Simulation summary

Q: What does r2SCAN give for rhombohedral Ni2Cu4Al (R3m) (-0.8% biaxial strain in the (0001) plane)?
A: The computed electronic band gap is 0.00 eV.

Q: What does HISS give for cubic SrAg5 (F-43m)?
A: The computed electronic band gap is 0.00 eV.

Q: What does r2SCAN give for tetragonal AgZnNbO4 (I-4) (+0.75% biaxial strain in the (001) plane)?
A: The computed electronic band gap is 2.42 eV.

Q: What does HSE06+D3 give for monoclinic TiPt2S2Se4 (Cm) (+1.5% shear strain between [100] and [010])?
A: The computed electronic band gap is 1.05 eV.

Q: What does r2SCAN give for monoclinic Sc6Bi2SbSe3 (C2/m)?
A: The formation energy from the elements is -1.36 eV per atom.

Task: estimate the PET-MAD-S 1.6 (machine-learned potential) result for trigonal BaSr2RuSb2O6 (P3m1).
Answer: cell volume per atom 16.1 Å³ per atom

Q: What does HSE06 give for triclinic TlIBr6 (P-1) (on the lattice of KIBr6)?
A: The computed min. direct gap is 2.699 eV.

Task: estimate the RPA@r2SCAN result for 1T-TiSe2 (P-3m1).
Answer: energy per atom referenced to the R-3m structure -4.69 meV/atom

Q: What does r2SCAN give for CsCl-type AgLa (Pm-3m)?
A: The Voigt-Reuss-Hill Poisson ratio ν_VRH is 0.371, the longitudinal sound speed in the polycrystalline material is 3.209 km s⁻¹, the polycrystalline transverse sound velocity is 1.451 km s⁻¹ and the Debye temperature ΘD from the average sound velocity is 160.9 K.
Experimentally, it has a Debye temperature of 125 K (cubic, calorimetric).

Q: What does r2SCAN give for trigonal Pb2H3Br (P-3m1)?
A: The cell volume per atom is 17.9 Å³ per atom.

Q: What does rev-vdW-DF2 give for hexagonal VTe2 (P6_3mc) (at 1 GPa)?
A: The volumetric strain is -3.110 %.

Q: What does PBEsol give for monoclinic ordered Sc3Sn0.5Ge0.5Se2 (C2/m)?
A: The electronic density of states near the Fermi level (within about 0.4 eV) is 0.491 states/eV per atom.

Task: estimate the HSE06 result for argyrodite Li6PO5Cl.
Answer: formation energy from the elements -2.31 eV per atom

Task: estimate the LDA result for hexagonal NbS2 (P6_3mc) (remark: doubtful: it includes the strain energy of another functional's geometry).
Answer: formation energy from the elements -1.20 eV per atom
When NbS2 (phase not stated) is measured, the formation enthalpy is -1.23 eV/atom (298.15 K).

Task: estimate the HSE06 result for Pb2Hg2SeTe3 (P-4m2).
Answer: computed electronic band gap 1.05 eV

Task: estimate the r2SCAN+D3(BJ) result for monoclinic ZrTeSe4 (C2/m) (+3% biaxial strain in the (100) plane).
Answer: me* 0.13 m_0

Q: What does rVV10 give for monoclinic C10H8N2Te2 (P2_1/c) (remark: doubtful)?
A: The orientationally averaged effective hole mass (harmonic average) is 3.198 m_0.

Task: estimate the AM05 result for trigonal AgAuCu3In (P-3m1) (P-3m1 order with 100% unlike pairs) (remark: doubtful: it includes the strain energy of another functional's geometry).
Answer: E − E(P3m1 ordering) 3.650 meV/atom

Q: What does MACE-MPA-0 (machine-learned potential) give for Ta4Co7Ag (R-3m)?
A: The softest optical mode frequency at q = 0 (negative if unstable) is 44.35 1/cm.

Task: estimate the mBJ result for WMoSSe3 (Pm).
Answer: computed min. direct gap 1.372 eV

Q: What does LDA give for hcp Ni (P6_3/mmc) (-1% biaxial strain in the (10-10) plane)?
A: The computed electronic band gap is 0.00 eV.
Measurements on unstrained Ni (phase not stated) find a band gap of 0 eV (a metal, no gap).

Task: estimate the SevenNet-0 (machine-learned potential) result for calcite-type FeBO3 (-2% uniaxial strain along [0001]).
Answer: strain energy 1.775 meV/atom and tension-positive uniaxial stress -3.053 GPa

Q: What does HSE06 give for greenockite (CdS) (+1% uniaxial strain along [1-100])?
A: The average lateral strain is -0.354 %.

Q: What does HSE06 give for SnTaMoS6 (P3m1) (at 1.5 GPa)?
A: The electronic density of states near the Fermi level (within about 0.2 eV) is 0.211 states/eV per atom.

Task: estimate the TM result for hexagonal Zr3O (P6_322).
Answer: electronic density of states near the Fermi level (within about 0.2 eV) 0.688 states/eV per atom

Task: estimate the HSE06 result for trigonal ordered CdSe0.5Te0.5 (P3m1) (+2% biaxial strain in the (11-20) plane).
Answer: relative change in the (11-20) interplanar spacing -1.875 %

Task: estimate the MACE-MPA-0 (machine-learned potential) result for trigonal SrTlO6Cl (P312).
Answer: softest optical mode frequency at q = 0 (negative if unstable) -81.16 1/cm

Task: estimate the CHGNet 0.3.0 (machine-learned potential) result for Cd2Ge3O8 (C2/m) (+2.4% uniaxial strain along [100]).
Answer: cell volume per atom 12.0 Å³ per atom

Q: What does PBEsol give for monoclinic PbZrO3 (P2_1/m) (+1.2% uniaxial strain along [010]) (remark: doubtful)?
A: The orientationally averaged effective hole mass (harmonic average) is 1.088 m_0.

Task: estimate the HSE06 result for rhombohedral RbBr (R3m) (on the lattice of RbCl).
Answer: computed electronic band gap 5.58 eV
Measurements on unstrained RbBr (Fm-3m) find a band gap of 7.2 eV.

Q: What does r2SCAN give for orthorhombic ordered Sn0.5Ge0.5InP2 (Fmm2) (+3% biaxial strain in the (001) plane, other dimensions held)?
A: The mean nearest-neighbour (NN) spacing is 2.477 angstrom, the shortest bond length from Ge to its first coordination sphere is 2.379 angstrom and the maximum distance from Ge to its first-shell neighbors is 2.397 angstrom.

Task: estimate the r2SCAN+rVV10 result for monoclinic TiZr2S5Se (Cm).
Answer: cell volume per atom 22.2 Å³ per atom